Calculated properties

at 0 K, r2SCAN predicts that CuZn2AlTe4 in I-42m has a largest clamped Pockels coefficient r of 3.71 pm/V, a clamped n³r over the permittivity along the field in the best direction of 8.42 pm/V and a largest clamped n³r of 87.6 pm/V.
G0W0@r2SCAN gives BaSe3 in P-421m an electrons' onset of fast impact ionisation by G0W0 of 6.01 eV, a computed band gap by G0W0, as the ionisation rates use it of 2.31 eV, a holes' onset of fast impact ionisation by G0W0 of 4.2 eV and a lifetime of electrons 15 eV above the conduction bottom by G0W0 of 0.59 fs. Measurements on it find a band gap of 1.6 eV (powder, optical absorption edge).
r²SCAN predicts that the (311) face of cubic Laves phase Zn$_2$Zr has a surface energy of 1.70 J/m2.
r2SCAN+rVV10 predicts that the (01$\bar{1}$3) face of Bi$_4$Te in P$\bar{3}$m1, no. 164 has a work function of 4.25 eV.
r²SCAN gives TaGaSrO$_5$ in C2/c, no. 15 a net magnetic moment of 0.00 μB/atom.
r2SCAN+U, with HSE06's ε∞ gives Fe$_2$GeO$_5$ in P$\bar{1}$, no. 2 a highest vibration at Γ, with the longitudinal shift of 851 cm⁻¹ and a static birefringence of 0.57.
Boltzmann equation in the hybrid HSE06 predicts that GeV$_2$O$_6$ in P$\bar{1}$, no. 2 has a share of the lattice thermal conductivity that is tunnelling between modes at 300 K by the Boltzmann equation in HSE06 of 3.70 % and a mean width of the phonons, as a share of their frequency, at 300 K by the Boltzmann equation in HSE06 of 2.02 %.
r²SCAN gives θ-Al$_2$O$_3$ in C2/m, no. 12 a density of 3.62 g/cm³, an energy above competing phases of 21 meV/atom and a cohesive energy of 6.43 eV/atom. In the lab, it shows a density of 3.56 g/cm³ (θ, monoclinic). In the lab, Al2O3 (phase not stated) shows a cohesive energy of 6.3883 eV per atom (atomization enthalpy from thermochemical formation enthalpies).
r2SCAN+rVV10 predicts that the (221) face of Cs$_2$TeS$_2$ in Cmc2$_1$, no. 36 has a surface energy of 0.31 J/m2.
r²SCAN gives BaC4O4 in I4/mcm a formation energy of -1.27 eV/atom.
HSE predicts that HfZrSeS5 in Pm has a computed band gap of 1.81 eV.
r²SCAN gives CrNb$_2$B$_2$ in P4/mbm, no. 127 a computed band gap of 0.00 eV.